Q: What does r2SCAN give for cubic TiAu2Cd (No. 225)?
A: The bulk modulus is 140 GPa.

Task: estimate the HISS result for SrIn2SnO6 (R3).
Answer: computed band gap 3.95 eV

Q: What does LDA give for tetragonal ordered Rb2Te0.5Se0.5 (No. 123)?
A: The elastic constant C33 is 26.67 GPa, the elastic constant C44 is 6.05 GPa, the Poisson's ratio (Hill average) is 0.326, the longitudinal speed of sound in a polycrystal is 2.671 km/s, the transverse speed of sound in a polycrystal is 1.358 km/s and the elastic Debye temperature is 129.2 K.

Q: What does LDA give for bixbyite In2O3 (Ia-3) (+2.4% biaxial strain in the (001) plane, other dimensions held)?
A: The computed smallest direct gap is 0.695 eV.
Experiment gives unstrained In2O3 (Ia-3) a band gap of 2.6 eV.

Task: estimate the PBEsol result for tetragonal Ba2In (No. 140).
Answer: elastic constant C33 33.42 GPa, elastic constant C44 7.88 GPa, Drude plasma energy (mean over directions) 2.406 eV, Drude plasma energy (in the basal plane) 1.971 eV, Drude plasma energy (along c) 3.097 eV and resistivity times mean free path, ρλ (mean over directions) 32.33 10⁻¹⁶ Ω m²

Task: estimate the HSE06 result for tetragonal NaZn2GaO4 (No. 121) (+1% biaxial strain in the (110) plane).
Answer: computed smallest direct gap 3.324 eV

Q: What does optB86b-vdW+SOC give for cubic MoCd4 (No. 229)?
A: The density of states within about 0.2 eV of the Fermi level is 0.783 states/eV per atom, the largest spin moment on one atom is 1.705 μB and the largest orbital moment on one atom, in size is 0.017 μB.

Q: What does r2SCAN give for InGa5As3Sb3 (P3m1) (+2.4% biaxial strain in the (0001) plane)?
A: The volume is 27.7 Å³/atom.

Q: What does r2SCAN+D3(BJ)-ATM+SOC give for Bi2SiO5 (Cmc21)?
A: The volume is 13.8 Å³/atom.

Task: estimate the PBEsol result for tetragonal AlB4N5 (No. 119).
Answer: elastic constant C33 680.3 GPa, elastic constant C44 278.2 GPa, Poisson's ratio (Hill average) 0.182, Vickers hardness (empirical estimate) 40.45 GPa, longitudinal speed of sound in a polycrystal 14.06 km/s and transverse speed of sound in a polycrystal 8.764 km/s

Q: What does LDA give for tetragonal SrTiO3 (I4/mcm) (+1% uniaxial strain along [100])?
A: The computed smallest direct gap is 1.807 eV.
When unstrained SrTiO3 (perovskite, I4/mcm) is measured, the band gap is 3.26 eV (single crystal, 3 K, optical absorption).

Task: estimate the WC result for tetragonal CuGa3P2Te2 (No. 115).
Answer: volume 23.8 Å³/atom

Task: estimate the PBEsol result for rhombohedral CaPdAuZn (No. 160).
Answer: bulk modulus 59 GPa

Q: What does r2SCAN+SOC give for rhombohedral ordered Hg0.25Cd0.75Se0.25Te0.75 (No. 160) (remark: doubtful: it includes the strain energy of another functional's geometry)?
A: The formation energy is -0.49 eV/atom.

Task: estimate the PET-OMAD-S (machine-learned potential) result for monoclinic In3Al3As5Sb (No. 8).
Answer: volume 26.4 Å³/atom

Q: What does HSE06 give for monoclinic Sr2Mg2Zn3AgSi4 (No. 8)?
A: The computed band gap is 0.00 eV.

Task: estimate the r2SCAN+SOC result for trigonal CuAsS (No. 164) (-2.4% biaxial strain in the (10-10) plane).
Answer: density of states within about 0.2 eV of the Fermi level 0.238 states/eV per atom, energy relative to the unstrained cell 7.884 meV/atom and mean in-plane stress, positive in tension -2.888 GPa

Q: What does HSE06 give for Hf3ZrS2 (P-3m1)?
A: The computed band gap is 0.00 eV.

Q: What does PBEsol give for W2SeSO8 (Cm)?
A: The density of states within about 0.4 eV of the Fermi level is 0.235 states/eV per atom and the highest zone-centre vibration of the computed cell is 962.5 cm⁻¹.

Q: What does r2SCAN give for orthorhombic ordered Zr0.5Ti0.5C (No. 59)?
A: The resistivity at 300 K is 19.6 μΩ cm.

Q: What does PBEsol give for 4H-SiC (-1% biaxial strain in the (10-10) plane)?
A: The computed smallest direct gap is 3.207 eV.
As measured, unstrained SiC (cubic, F-43m) has a smallest direct gap of 6.0 eV (300 K).

Q: What does PBEsol+SOC give for monoclinic Cr2GaC (No. 12)?
A: The density of states within about 0.2 eV of the Fermi level is 0.838 states/eV per atom, the largest spin moment on one atom is 0.952 μB and the largest orbital moment on one atom, in size is 0.006 μB.

Task: estimate the DD-RSH-CAM result for orthorhombic InCl (No. 63).
Answer: computed band gap 1.96 eV

Q: What does r2SCAN give for Cs2SiCl5I (I4mm)?
A: The electron effective mass is 0.62 m_e.

Q: What does PET-MAD-S 1.6 (machine-learned potential) give for LiCu3TiS4 (P-43m)?
A: The longitudinal speed of sound in a polycrystal is 4.976 km/s, the transverse speed of sound in a polycrystal is 2.747 km/s and the elastic Debye temperature is 345.8 K.

Q: What does r2SCAN give for trigonal TaNbSi3C5 (No. 156) (at 6 GPa)?
A: The volume is 11.6 Å³/atom.

Task: estimate the MACE-MPA-0 (machine-learned potential) result for HfTi3Mo2Pt2 (I4mm).
Answer: shear modulus (Hill average) 60.24 GPa, Young's modulus (Hill average) 161.9 GPa, highest zone-centre vibration of the computed cell 243.9 cm⁻¹, energy of mixing from Hf2MoPt and Ti2MoPt in the P4/mmm structure 17.48 meV/atom, Poisson's ratio (Hill average) 0.344 and longitudinal speed of sound in a polycrystal 4.704 km/s

Task: estimate the r2SCAN result for cubic ordered MgS0.25Se0.75 (No. 221) (at 9 GPa) (remark: without LO-TO splitting).
Answer: highest zone-center phonon 302 cm-1

Task: estimate the PBEsol result for tetragonal CaLaRu2Sn2 (No. 99).
Answer: density of states within about 0.2 eV of the Fermi level 0.657 states/eV per atom, shear modulus (Hill average) 32.75 GPa, Young's modulus (Hill average) 85.15 GPa, elastic constant C11 141.7 GPa, elastic constant C12 62.92 GPa and elastic constant C13 34.87 GPa

Task: estimate the PET-OMAD-S (machine-learned potential) result for TiO2-B (+1.5% uniaxial strain along [001], other dimensions held).
Answer: energy relative to the unstrained cell 2.291 meV/atom and uniaxial stress, positive in tension 4.040 GPa

Task: estimate the GFN1-xTB (tight binding) result for tetragonal In3Ga2AlP6 (No. 115).
Answer: shear modulus (Hill average) 30.73 GPa, Young's modulus (Hill average) 80.70 GPa, elastic constant C11 118.7 GPa, elastic constant C12 40.88 GPa, elastic constant C13 57.43 GPa and elastic constant C33 98.86 GPa

Task: estimate the r2SCAN result for monoclinic PtAgCu2 (No. 10).
Answer: resistivity at 300 K 3.9 μΩ cm